First-principles data

We ran PBEsol on Sr2CoZnO2S2 (P3m1, trigonal) and found that its mean atomic volume is 18 Å³/atom.
We ran SevenNet-l3i5 (machine-learned potential) on Pt (Fm-3m) and found that its mean atomic volume is 16 Å³/atom. Measurements on it find a volume of 15.08 Å³/atom (diffraction).
When LaZn3Al (I4mm) (-1.6% uniaxial strain along [110]) is calculated with r2SCAN, the mean atomic volume is 20 Å³/atom.
When Ag7Pt2 (I4/mmm, tetragonal) is calculated with EAM (force field), the mean atomic volume is 16 Å³/atom.
We ran PET-MAD-S 1.6 (machine-learned potential) on K2Au2ZrTe4 (P2, monoclinic) (C222 order with 50% unlike pairs) and found that its mean atomic volume is 33 Å³/atom.
When CoAu3 (Pm-3m, cubic) is calculated with PET-OMat-S (machine-learned potential) (remark: not the ground state), the mean atomic volume is 17 Å³/atom.
We ran r2SCAN on WPd3Rh5 (Imm2, orthorhombic) and found that its mean atomic volume is 14 Å³/atom.
When Ta4Pd4AgAu3 (C2, monoclinic) is calculated with PET-OMat-S (machine-learned potential), the mean atomic volume is 17 Å³/atom.
When Cs2KTbCl6 (P4/mmm, tetragonal) (P4/mmm order with 67% unlike pairs) is calculated with PBEsol, the mean atomic volume is 34 Å³/atom.
When Cs3RhF6 (Fm-3m) is calculated with PBEsol, the mean atomic volume is 21 Å³/atom.
We ran PBEsol on Mg4GaPb (Imma) and found that its mean atomic volume is 24 Å³/atom.
We ran PBEsol on MgHF (Cmmm) and found that its mean atomic volume is 11 Å³/atom.
We ran rVV10 on ZrSnSSe3 (Cm, monoclinic) (-0.8% biaxial strain in the (100) plane) and found that its mean atomic volume is 26 Å³/atom.
When β-Al2TiO5 (Cmcm) is calculated with PBEsol, the mean atomic volume is 10 Å³/atom.
We ran r2SCAN on SnSi4 (Imm2, orthorhombic) and found that its mean atomic volume is 23 Å³/atom.
We ran BEEF-vdW on InHCl2 (P21/m, monoclinic) and found that its mean atomic volume is 31 Å³/atom.
We ran PBEsol on Pd2Co3Pt2Ni (I-4m2, tetragonal) (+1.5% biaxial strain in the (100) plane) and found that its mean atomic volume is 13 Å³/atom.
We ran vdW-DF2 on Ga3Al5N7Sb (P3m1, trigonal) and found that its mean atomic volume is 14 Å³/atom.
When AgCdAlTe3 (Cm, monoclinic) (+1.6% biaxial strain in the (001) plane) is calculated with r2SCAN, the mean atomic volume is 33 Å³/atom.
We ran PET-OMat-S (machine-learned potential) on Pb2YNbO6 (C2/m, monoclinic) (+2.4% biaxial strain in the (001) plane) and found that its mean atomic volume is 15 Å³/atom.
When Rb2MgCdF6 (Fm-3m, cubic) (+1% biaxial strain in the (001) plane) is calculated with r2SCAN, the mean atomic volume is 15 Å³/atom.
When TiNbO4 (I-4m2, tetragonal) is calculated with PBEsol, the mean atomic volume is 12 Å³/atom.
When B2PSb (I-42d, tetragonal) is calculated with PET-MAD-S 1.6 (machine-learned potential), the mean atomic volume is 14 Å³/atom.
We ran r2SCAN on Ni2Al3 (I4/mmm, tetragonal) and found that its mean atomic volume is 12 Å³/atom.